DFT results

Formula & Symmetry & System & expt. & Theory & Result \\
\hline
monoclinic FrAgSnCl$_2$F$_4$ & C2 & - & - & HSE06 hybrid DFT & a-axis lattice constant 6.698 angstrom; b lattice parameter 10.70 angstrom; unit cell dimension c 6.800 angstrom; ρ 4.124 g/cm3; average nearest-neighbor distance 2.272 angstrom; conventional unit-cell parameter β 99.56 ° \\
1T-NbTe$_2$ & - & - & NbTe2 (C2/m): density 7.6 g/cm³; NbTe2 (P-3m1): a = 3.66 Å (nanostructure) & r²SCAN+rVV10 & a-axis lattice constant 3.697 angstrom; unit cell dimension c 6.896 angstrom; ρ 7.081 g/cm3; average nearest-neighbor distance 2.802 angstrom \\
monoclinic ordered Ga$_{0.625}$Al$_{0.375}$As & Cm & external pressure of 8 GPa & - & r2SCAN meta-GGA & a-axis lattice constant 26.48 angstrom; b lattice parameter 3.883 angstrom; unit cell dimension c 6.713 angstrom; ρ 5.118 g/cm3; average nearest-neighbor distance 2.381 angstrom; smallest first-neighbour distance of arsenic 2.379 angstrom \\
FeTi2Si2 & Immm & - & - & r2SCAN meta-GGA & a-axis lattice constant 3.632 angstrom; b lattice parameter 4.953 angstrom; unit cell dimension c 7.616 angstrom; ρ 5.037 g/cm3; average nearest-neighbor distance 2.381 angstrom; smallest first-neighbour distance of silicon 2.234 angstrom \\
orthorhombic VRh & Cmmm & -2.25% uniaxial deformation along [010] & - & r2SCAN meta-GGA & a-axis lattice constant 5.803 angstrom; b lattice parameter 6.551 angstrom; unit cell dimension c 2.806 angstrom; ρ 9.579 g/cm3; average nearest-neighbor distance 2.481 angstrom; smallest first-neighbour distance of vanadium 2.347 angstrom \\
hexagonal UPt$_2$Sn & P6$_3$/mmc & ε$_{biax}$ = +0.8% in the (0001) plane & - & DFT (PBEsol) & a-axis lattice constant 4.162 angstrom; unit cell dimension c 11.29 angstrom; ρ 14.65 g/cm3; average nearest-neighbor distance 2.778 angstrom; smallest first-neighbour distance of platinum 2.768 angstrom; maximum first-shell Pt–neighbour separation r$_{max}$ 2.800 angstrom \\
SrAlB2O6 & R-3 & at 8 GPa & - & r2SCAN meta-GGA & a-axis lattice constant 4.836 angstrom; unit cell dimension c 14.97 angstrom; ρ 3.816 g/cm3; average nearest-neighbor distance 1.525 angstrom; smallest first-neighbour distance of strontium 2.560 angstrom; maximum first-shell Sr–neighbour separation r$_{max}$ 2.560 angstrom \\
trigonal Rb$_2$LiCrI$_6$ & P$\bar{3}$m1 & ε$_{biax}$ = -2.25% in the (0001) plane & - & DFT (PBEsol) & a-axis lattice constant 7.702 angstrom; unit cell dimension c 6.917 angstrom; ρ 4.632 g/cm3; average nearest-neighbor distance 2.944 angstrom; smallest first-neighbour distance of lithium 2.880 angstrom; maximum first-shell Li–neighbour separation r$_{max}$ 2.880 angstrom \\
Hf2Zr2Se7Te & Cm & +2% uniaxial strain along [001] & - & r²SCAN+D3(BJ) & a-axis lattice constant 26.02 angstrom; b lattice parameter 3.777 angstrom; unit cell dimension c 6.702 angstrom; ρ 6.374 g/cm3; average nearest-neighbor distance 2.695 angstrom; smallest first-neighbour distance of zirconium 2.671 angstrom \\
tetragonal MgIn$_2$Te$_4$ & I422 & external pressure of 4 GPa & MgIn2Te4 (β-Cu2HgI4 type, I-42m) at ambient pressure: density 5.39 g/cm³ & r2SCAN meta-GGA & a-axis lattice constant 7.752 angstrom; unit cell dimension c 6.912 angstrom; ρ 6.112 g/cm3; average nearest-neighbor distance 2.854 angstrom \\
monoclinic K$_2$Ti$_4$O$_9$ & C2/m & +2.4% uniaxial deformation along [010] & K2Ti4O9 (C2/m): a = 18.25, b = 3.79, c = 12.01 Å (on the paper's own axes) & HSE06 hybrid DFT & a-axis lattice constant 18.43 angstrom; b lattice parameter 3.855 angstrom; unit cell dimension c 11.93 angstrom; ρ 3.397 g/cm3; average nearest-neighbor distance 1.945 angstrom; smallest first-neighbour distance of potassium 2.706 angstrom \\
rhombohedral ordered Ca$_2$NBr$_{0.5}$I$_{0.5}$ & R$\bar{3}$m & - & - & r2SCAN meta-GGA & a-axis lattice constant 3.763 angstrom; unit cell dimension c 42.40 angstrom; ρ 3.785 g/cm3; average nearest-neighbor distance 2.660 angstrom \\
HfZrTi2Nb4Ge4 & Amm2 & - & - & r2SCAN meta-GGA & a-axis lattice constant 5.389 angstrom; b lattice parameter 5.400 angstrom; unit cell dimension c 14.62 angstrom; ρ 8.024 g/cm3; average nearest-neighbor distance 2.700 angstrom; smallest first-neighbour distance of zirconium 2.689 angstrom \\
triclinic C$_{14}$H$_{12}$O$_8$S$_4$ & P$\bar{1}$ & external pressure of 1.5 GPa & C14H12O8S4 (P-1): a = 6.867, b = 7.878, c = 8.434 Å (single crystal, 100 K, single-crystal X-ray diffraction, on the paper's own axes) & r²SCAN+D3(BJ) & a-axis lattice constant 6.728 angstrom; b lattice parameter 7.338 angstrom; unit cell dimension c 8.219 angstrom; ρ 1.902 g/cm3; average nearest-neighbor distance 1.248 angstrom; smallest first-neighbour distance of sulfur 1.731 angstrom \\
cubic Ti$_2$Ru$_6$C & Fm$\bar{3}$m & - & - & r2SCAN meta-GGA & a-axis lattice constant 7.818 angstrom; ρ 9.927 g/cm3; average nearest-neighbor distance 2.190 angstrom \\
monoclinic Cs$_2$YbBrCl$_3$ & C2/m & - & - & HSE06 hybrid DFT & a-axis lattice constant 7.798 angstrom; b lattice parameter 17.36 angstrom; unit cell dimension c 5.375 angstrom; ρ 3.940 g/cm3; average nearest-neighbor distance 2.928 angstrom \\
ScCoC & P42/mmc & spins alternating (001) planes & - & DFT (PBEsol) & a-axis lattice constant 3.531 angstrom; unit cell dimension c 6.028 angstrom; ρ 5.121 g/cm3; average nearest-neighbor distance 1.951 angstrom \\
tetragonal Ta$_4$Ru$_2$NiPdSn$_4$ & I$\bar{4}$ & - & - & HSE06 hybrid DFT & a-axis lattice constant 6.112 angstrom; unit cell dimension c 12.21 angstrom; ρ 11.39 g/cm3; average nearest-neighbor distance 2.604 angstrom \\
orthorhombic CsPrCdSe$_3$ & Cmcm & - & a = 4.356, b = 15.747, c = 11.348 Å (153 K, diffraction, on the paper's own axes), density 5.318 g/cm³ (orthorhombic, 153 K, calculated from X-ray cell) & DFT (PBEsol) & a-axis lattice constant 4.336 angstrom; b lattice parameter 15.78 angstrom; unit cell dimension c 11.21 angstrom; ρ 5.400 g/cm3; average nearest-neighbor distance 2.833 angstrom; smallest first-neighbour distance of selenium 2.593 angstrom \\
ramsdellite TiO$_2$ & Pnma & - & a = 9.459, b = 2.958, c = 4.902 Å (diffraction, on the paper's own axes), density 3.87 g/cm³ (TiO2-R (ramsdellite)) & HSE06 hybrid DFT & a-axis lattice constant 9.428 angstrom; b lattice parameter 2.954 angstrom; unit cell dimension c 4.893 angstrom; ρ 3.893 g/cm3; average nearest-neighbor distance 1.884 angstrom; smallest first-neighbour distance of titanium 1.877 angstrom \\
tetragonal ScFe$_2$CoC & P4/mmm & - & - & r2SCAN meta-GGA & a-axis lattice constant 3.891 angstrom; unit cell dimension c 3.923 angstrom; ρ 6.362 g/cm3; average nearest-neighbor distance 2.110 angstrom \\
orthorhombic C$_8$O$_4$Te$_2$ & Pnnm & ε$_{biax}$ = +3% in the (001) plane & - & HSE06+D3 & a-axis lattice constant 4.547 angstrom; b lattice parameter 9.130 angstrom; unit cell dimension c 12.00 angstrom; ρ 2.768 g/cm3; average nearest-neighbor distance 1.378 angstrom; smallest first-neighbour distance of carbon 1.204 angstrom \\
orthorhombic Ta$_2$O$_5$ & Pbam & -2% uniaxial deformation along [100] & unstrained Ta2O5 (α, tetragonal): density 8.53 g/cm³ (X-ray) & r2SCAN meta-GGA & a-axis lattice constant 5.529 angstrom; b lattice parameter 12.22 angstrom; unit cell dimension c 3.563 angstrom; ρ 6.093 g/cm3; average nearest-neighbor distance 1.863 angstrom; smallest first-neighbour distance of oxygen 1.818 angstrom \\
orthorhombic BaZnGa$_2$Ge & F222 & I$\bar{4}$m2-ordered & - & r2SCAN meta-GGA & a-axis lattice constant 6.453 angstrom; b lattice parameter 6.469 angstrom; unit cell dimension c 10.64 angstrom; ρ 6.205 g/cm3; average nearest-neighbor distance 2.802 angstrom \\
tetragonal Bi$_3$S$_3$O$_2$ & I4/mmm & external pressure of 1 GPa & Bi3S3O2 (I4/mmm) at ambient pressure: a = 3.967, c = 41.285 Å (diffraction) & HSE06+D3 & a-axis lattice constant 3.905 angstrom; unit cell dimension c 42.23 angstrom; ρ 7.790 g/cm3; average nearest-neighbor distance 2.386 angstrom; smallest first-neighbour distance of oxygen 2.322 angstrom; maximum first-shell O–neighbour separation r$_{max}$ 2.322 angstrom \\
tetragonal EuCo$_4$P$_3$ & P4/mmm & ε$_{biax}$ = -2% in the (001) plane & - & DFT (PBEsol) & a-axis lattice constant 3.570 angstrom; unit cell dimension c 8.179 angstrom; ρ 7.657 g/cm3; average nearest-neighbor distance 2.263 angstrom; smallest first-neighbour distance of cobalt 2.153 angstrom; maximum first-shell Co–neighbour separation r$_{max}$ 2.208 angstrom \\
tetragonal Y$_5$CoHg$_4$ & P4/mmm & external pressure of 2 GPa & - & r2SCAN meta-GGA & a-axis lattice constant 3.590 angstrom; unit cell dimension c 18.38 angstrom; ρ 9.153 g/cm3; average nearest-neighbor distance 3.116 angstrom; smallest first-neighbour distance of mercury 3.154 angstrom; maximum first-shell Hg–neighbour separation r$_{max}$ 3.809 angstrom \\
GeAsSe & Pnna & +1.5% biaxial strain in the (001) plane & GeAsSe (Pnna): a = 5.062, b = 10.117, c = 11.687 Å (diffraction, on the paper's own axes); unstrained GeAsSe (Pnna): density 5.03 g/cm³ (X-ray density, X-ray diffraction) & r²SCAN+D3(BJ) & a-axis lattice constant 5.158 angstrom; b lattice parameter 10.33 angstrom; unit cell dimension c 11.71 angstrom; ρ 4.824 g/cm3; average nearest-neighbor distance 2.402 angstrom; smallest first-neighbour distance of germanium 2.364 angstrom \\
Pt9LiAg2 & P-3m1 & +0.8% biaxial strain in the (0001) plane & - & r2SCAN meta-GGA & a-axis lattice constant 5.606 angstrom; unit cell dimension c 6.779 angstrom; ρ 17.81 g/cm3; average nearest-neighbor distance 2.748 angstrom; smallest first-neighbour distance of platinum 2.731 angstrom; maximum first-shell Pt–neighbour separation r$_{max}$ 2.844 angstrom \\
monoclinic ordered WGe$_{0.75}$Si$_{1.25}$ & Cm & ε$_{biax}$ = +3.6% in the (010) plane & - & r2SCAN meta-GGA & a-axis lattice constant 8.223 angstrom; b lattice parameter 4.550 angstrom; unit cell dimension c 9.549 angstrom; ρ 10.17 g/cm3; average nearest-neighbor distance 2.635 angstrom; smallest first-neighbour distance of silicon 2.617 angstrom \\
hexagonal Sc$_2$S & P6$_3$mc & external pressure of 3 GPa & - & r2SCAN meta-GGA & a-axis lattice constant 3.499 angstrom; unit cell dimension c 11.35 angstrom; ρ 3.367 g/cm3; average nearest-neighbor distance 2.536 angstrom; smallest first-neighbour distance of sulfur 2.535 angstrom; maximum first-shell S–neighbour separation r$_{max}$ 2.538 angstrom \\
tetragonal ordered In$_{0.8}$Ga$_{0.2}$N & I$\bar{4}$m2 & - & - & r2SCAN meta-GGA & a-axis lattice constant 3.459 angstrom; unit cell dimension c 24.63 angstrom; ρ 6.752 g/cm3; average nearest-neighbor distance 2.109 angstrom \\